## PtSe (space group P42/mmc)
vdW-DF3-opt1 results
volume per atom: 21.5 Å^3/atom

## Ir5Co (space group P4/mmm)
PET-OMat-S (machine-learned potential) results
bulk elastic modulus: 300 GPa

## Tl2Te (space group P-3m1)
r2SCAN meta-GGA results
mass per unit volume: 8.169 g cm⁻³
average nearest-neighbor distance: 3.247 angstrom
a: 4.830 angstrom
c: 5.395 angstrom
mean Te-site bond distance (CN = 6): 3.247 angstrom

## TiZnBi (space group I4/mmm), shear strain of +3.6% between the [110] and [001] directions
DFT-LDA results
DOS within ~0.2 eV of E_F: 0.689 states/eV per atom

## CoAgGaSe2S (space group P1)
HSE06 hybrid DFT results
remark: not the ground state
formation energy from the elements: -0.66 eV/atom

## MgTe (space group R-3m), +2% uniaxial strain along [11-20], other dimensions held
DSH results
calculated lowest direct bandgap: 3.576 eV
lab value: unstrained MgTe (F-43m): band gap 3.67 eV (2 K)

## Sr2AsCl (space group R-3m), +1% biaxial strain in the (0001) plane
DFT-LDA results
calculated lowest direct bandgap: 1.232 eV

## Mg2CdZn2Se5 (space group R3m)
PET-OMat-S (machine-learned potential) results
volume per atom: 26.2 Å^3/atom

## SrPtAs (space group P63/mmc)
GGA-PBEsol results
ρ(300 K): 51.9 μΩ cm

## SnGe6Si (space group P3m1)
r2SCAN meta-GGA results
volume per atom: 23.9 Å^3/atom

## CdZnIn4O8 (space group R3m), (0001) in-plane biaxial strain of +1.6%
r2SCAN+rVV10 results
E(ε) − E(0): 5.363 meV/atom
mean in-plane stress (negative in compression): 4.045 GPa

## Zn2AlNO2 (space group Cmc21)
DFT-LDA results
volume per atom: 11.0 Å^3/atom

## NbPtAl2 (space group P4/mmm), [001] axis strained uniaxially by +1.5%
WC results
remark: doubtful
E(ε) − E(0): 0.382 meV/atom

## GeBi4Te7 (space group P-3m1), (0001) in-plane biaxial strain of -3%
HSE06 hybrid DFT results
calculated band gap: 0.93 eV
lab value: unstrained GeBi4Te7 (P-3m1): band gap 0.21 eV (powder, temperature dependence of resistivity in the intrinsic region)

## FeCo2In2Ga2 (space group Fmmm)
GGA-PBEsol results
remark: doubtful
spin polarization near the Fermi level: -14.47 %
excess enthalpy over a mechanical mixture of I4/mmm FeCo2In4 and I4/mmm FeCo2Ga4: 69.39 meV/atom

## Zr2HfGeO8 (space group I-4)
DFT-LDA results
calculated band gap: 4.26 eV